DFT results

When AlBNP [P-6m2] (-2.4% biaxial strain in the (0001) plane) is calculated with PBE+D3(BJ), the unit-cell parameter a is 3.085 Å, the lattice parameter c is 6.511 Å, the calculated density is 2.561 g/cc, the ⟨d_NN⟩ is 1.781 Å, the smallest first-neighbour distance of phosphorus is 1.781 Å and the first-shell P bond distance (max.) is 1.781 Å.

We ran r2SCAN on VInMg2O6 [No. 9] (+3% (001) biaxial strain) and found that its unit-cell parameter a is 11.38 Å, its b lattice parameter is 8.142 Å, its lattice parameter c is 5.724 Å, its calculated density is 4.231 g/cc, its ⟨d_NN⟩ is 1.911 Å and its smallest first-neighbour distance of oxygen is 1.717 Å.

When rocksalt NaI is calculated with PBEsol, the unit-cell parameter a is 6.405 Å, the calculated density is 3.789 g/cc and the ⟨d_NN⟩ is 3.203 Å. Measurements on it find a = 6.47 Å (298 K) and a density of 3.67 g/cm³ (nominal density).

We ran PBEsol on GaInSc2O6 [No. 164] (+1% (0001) biaxial strain) and found that its unit-cell parameter a is 3.401 Å, its lattice parameter c is 12.32 Å, its calculated density is 4.982 g/cc, its ⟨d_NN⟩ is 2.070 Å, its smallest first-neighbour distance of gallium is 2.154 Å and its first-shell Ga bond distance (max.) is 2.154 Å.

When In4P3Cl3 [No. 2] (-2% (001) biaxial strain) is calculated with PBE+D3(BJ), the unit-cell parameter a is 4.064 Å, the b lattice parameter is 6.666 Å, the lattice parameter c is 8.819 Å, the calculated density is 4.602 g/cc, the ⟨d_NN⟩ is 2.539 Å and the smallest first-neighbour distance of chlorine is 2.593 Å.

We ran PBE+U on Rb2InMnF6 [P-3m1] and found that its unit-cell parameter a is 6.323 Å and its lattice parameter c is 6.000 Å.

When NbTi2Zr4N7 [No. 166] is calculated with PBE, the unit-cell parameter a is 3.167 Å, the lattice parameter c is 54.26 Å, the calculated density is 6.886 g/cc, the ⟨d_NN⟩ is 2.227 Å, the smallest first-neighbour distance of niobium is 2.225 Å and the first-shell Nb bond distance (max.) is 2.225 Å.

We ran PBEsol on NiCo3Si8 [No. 221] and found that its unit-cell parameter a is 5.336 Å, its calculated density is 5.029 g/cc, its ⟨d_NN⟩ is 2.307 Å, its smallest first-neighbour distance of nickel is 2.328 Å and its first-shell Ni bond distance (max.) is 2.328 Å.

When ReMnCa3Se7 [No. 107] is calculated with PBEsol, the unit-cell parameter a is 4.306 Å, the lattice parameter c is 31.23 Å, the calculated density is 5.244 g/cc and the ⟨d_NN⟩ is 2.582 Å.

When Hg6S2SeTe3 [No. 8] (+1% (001) biaxial strain) is calculated with LDA, the unit-cell parameter a is 16.33 Å, the b lattice parameter is 4.419 Å, the lattice parameter c is 10.29 Å, the calculated density is 8.041 g/cc, the ⟨d_NN⟩ is 2.623 Å and the smallest first-neighbour distance of selenium is 2.637 Å.

When Mn2CaF10 [No. 5] is calculated with PBE+U, the unit-cell parameter a is 8.993 Å, the b lattice parameter is 6.588 Å, the lattice parameter c is 7.393 Å and the lattice angle β of the conventional cell is 115.2 degrees.

When Sn4Ge3 [No. 12] (pressure: 8 GPa) is calculated with PBE, the unit-cell parameter a is 12.85 Å, the b lattice parameter is 4.185 Å, the lattice parameter c is 6.647 Å, the calculated density is 7.296 g/cc, the ⟨d_NN⟩ is 2.797 Å and the smallest first-neighbour distance of germanium is 2.692 Å.

We ran PBE on InFe2Lu6 [No. 71] and found that its unit-cell parameter a is 9.288 Å, its b lattice parameter is 9.396 Å and its lattice parameter c is 9.802 Å.

When V2ZrNbSi4 [No. 25] (pressure: 4 GPa) is calculated with r2SCAN, the unit-cell parameter a is 3.533 Å, the b lattice parameter is 7.140 Å, the lattice parameter c is 4.683 Å, the calculated density is 5.600 g/cc, the ⟨d_NN⟩ is 2.499 Å and the smallest first-neighbour distance of silicon is 2.424 Å.

We ran PBEsol on Ga2Fe3Mn3 [No. 12] (+1.6% (010) biaxial strain) and found that its unit-cell parameter a is 7.984 Å, its b lattice parameter is 3.533 Å, its lattice parameter c is 7.501 Å, its calculated density is 8.407 g/cc, its ⟨d_NN⟩ is 2.480 Å and its smallest first-neighbour distance of iron is 2.482 Å.

We ran r2SCAN on Ag2I3 [No. 167] (pressure: 3 GPa) and found that its unit-cell parameter a is 7.210 Å, its lattice parameter c is 19.91 Å, its calculated density is 6.630 g/cc, its ⟨d_NN⟩ is 2.909 Å, its smallest first-neighbour distance of silver is 2.909 Å and its first-shell Ag bond distance (max.) is 2.934 Å.